DFT-PBE predicts that elemental selenium (Se) (P-3m1, trigonal) has a V/N of 26 Å3/atom. Experiment gives Se (P21/c) a volume of 29.81 Å³/atom (299 K, diffraction).
r²SCAN+U predicts that barium monoferrite (BaFe2O4) (C2, monoclinic) has a V/N of 16 Å3/atom. As measured, BaFe2O4 (Cmc21) has a volume of 15.47 Å³/atom (diffraction).
DFT (r2SCAN) gives FeMn6CrTi4 (R-3m, rhombohedral) a V/N of 14 Å3/atom.
DFT (r2SCAN) predicts that Sr3IrN (Pnma) has a V/N of 25 Å3/atom.
DFT-PBE predicts that NdPt2 (Fd-3m) has a V/N of 20 Å3/atom. Experimentally, it has a volume of 18.98 Å³/atom (diffraction).
r²SCAN+rVV10 gives Rb2HfBr6 (P63mc) a V/N of 33 Å3/atom.
hybrid DFT (HSE06) gives Sr2MgSi2O7 (P21/c) a V/N of 14 Å3/atom. Experiment gives Sr2MgSi2O7 (P-421m) a volume of 13.81 Å³/atom (293 K, diffraction).
DFT (r2SCAN) gives EuCO3 (Pmmn) a V/N of 11 Å3/atom.
r²SCAN+U predicts that CsNaFe2O4 (R-3) has a V/N of 17 Å3/atom.
hybrid DFT (HSE06) gives TcNiBa2O6 (Fm-3m, cubic) a V/N of 13 Å3/atom.
DFT (r2SCAN) gives Ni2CoMn (I4/mmm, tetragonal) a V/N of 11 Å3/atom.
DFT (r2SCAN) predicts that ZnMn2P2 (P42/nmc, tetragonal) has a V/N of 18 Å3/atom.
DFT (r2SCAN) predicts that RbCd3RhO5 (R3m) (no spin) has a V/N of 14 Å3/atom.
DFT (r2SCAN) predicts that Ba2LaSbO6 (C2/m) has a V/N of 16 Å3/atom.
DFT (r2SCAN) gives SrIn2As2 (P63/mmc) a V/N of 29 Å3/atom.
PBE0 predicts that NaAlF4 (Cmcm) has a V/N of 12 Å3/atom. When it is measured, the volume is 11.86 Å³/atom (293 K, diffraction).